Calculated properties

Q: What does PBE give for ZrTi2O6 (C2)?
A: The theoretical lowest direct bandgap is 3.733 eV.

Measurements on unstrained SnS (orthorhombic puckered-layer (Pmcn), Pnma) find a smallest direct gap of 1.28 eV (300 K, polarized reflection/transmission).
Q: What does HSE06 give for rock-salt tin monosulfide (Fm-3m) (same cell size and shape as SnSe)?
A: The theoretical lowest direct bandgap is 0.280 eV.

Task: estimate the HSE06@PBE result for SnPbZr2O6 (Pmm2) (uniaxially strained by +1.5% along [010]).
Answer: theoretical lowest direct bandgap 2.632 eV

Q: What does PBE+D3(BJ) give for W3MoS4Se4 (P3m1) (uniaxially strained by -1.2% along [1-100])?
A: The theoretical lowest direct bandgap is 1.266 eV.

As measured, Si3N4 (Fd-3m) has a band gap of 5.05 eV (γ, spinel, direct).
Q: What does PBE+D4 give for gamma-Si3N4 (Fd-3m)?
A: The theoretical lowest direct bandgap is 3.447 eV.

Task: estimate the PBEsol result for MgCdHg2Se4 (Pmm2).
Answer: theoretical lowest direct bandgap 0.286 eV

Q: What does GW (G0W0 from PBE) give for HfGe2TiO8 (C2/m) (+2% biaxial (010) strain at constant perpendicular cell length)?
A: The theoretical lowest direct bandgap is 2.994 eV.

Task: estimate the PBE+D3 result for Cu2HgSiSe4 (I-4) (external pressure of 1 GPa).
Answer: theoretical lowest direct bandgap 0.245 eV